When GeSi2O6 (P2_1/c, No. 14) is calculated with r2SCAN meta-GGA, the atomic volume is 13.0 Å³ per atom.

We ran r²SCAN+rVV10 on BiSBr (bismuth sulfide bromide) (Pnma, No. 62) and found that its atomic volume is 29.1 Å³ per atom. Measurements on it find a volume of 26.00 Å³/atom (diffraction).

We ran r2SCAN meta-GGA on LiTlO (Pmmn, No. 59) and found that its electron density-of-states effective mass is 0.99 m₀, its effective electron mass mn* in the direction of lowest mass is 0.22 m₀, its electron effective mass in the heaviest direction is 1.20 m₀, its vertical energy gap from the conduction band edge to the next band up is 0.79 eV, its hole density-of-states effective mass is 3.35 m₀ and its mh* along the lightest direction is 0.40 m₀.

When MgZnP (P-3m1, No. 164) is calculated with r2SCAN meta-GGA, the net magnetization is 0.00 μB per atom.

When MgHg2 (Fddd, No. 70) is calculated with r2SCAN meta-GGA, the formation energy per atom is -0.13 eV per atom. Measurements on MgHg2 (I4/mmm) find a formation enthalpy of -60.5 kJ/mol (298 K, Knudsen effusion mass spectrometry).

When CuTiS2 (R3m, No. 160) is calculated with r²SCAN+rVV10, the atomic volume is 16.2 Å³ per atom.

We ran r2SCAN meta-GGA on Cu2PdGe (Pmmn) and found that its atomic volume is 13.2 Å³ per atom.

When RbTl2BSe3 (P21/m) is calculated with r²SCAN+rVV10, the net magnetization is 0.00 μB per atom.

When ordered Rb0.5Li0.5Cl (Cmcm, No. 63) is calculated with a symmetry test for piezoelectricity, the magnitude of the longitudinal piezoelectric coefficient d33 along c is 0.0 pC/N, the highest piezoelectric coupling k² for thickness-longitudinal vibration is 0.0 %, the piezoelectric charge coefficient d33 along the direction of its maximum is 0.0 pC/N, the largest e33 over all crystal orientations is 0.00 C m⁻², the largest thin-film transverse piezoelectric coefficient e31,f is 0.00 C m⁻² and the maximum piezoelectric voltage constant g33 is 0 mV m/N.

When Ni6Be2H3 (P4/mmm, No. 123) is calculated with r2SCAN meta-GGA, the electrical resistivity of a square nanowire 8 nm wide at 300 K (r2SCAN) is 17.5 μΩ cm.

We ran HSE06, on the structure from r²SCAN, of the electrons alone, at long wavelengths on brizziite (sodium antimonate) and found that its birefringence Δn calculated with HSE06 is 0.197 and its refractive index from the HSE06 hybrid functional is 1.734. As measured, NaSbO3 (R-3) has a size of the birefringence of 0.21 (at 589 nm, optically negative, rotary compensator) and a refractive index of 1.75 (powder, commercial grade, about 95% pure).

When stibiocolumbite (NbSbO4) is calculated with GGA-PBEsol, the formation energy per atom is -2.17 eV per atom.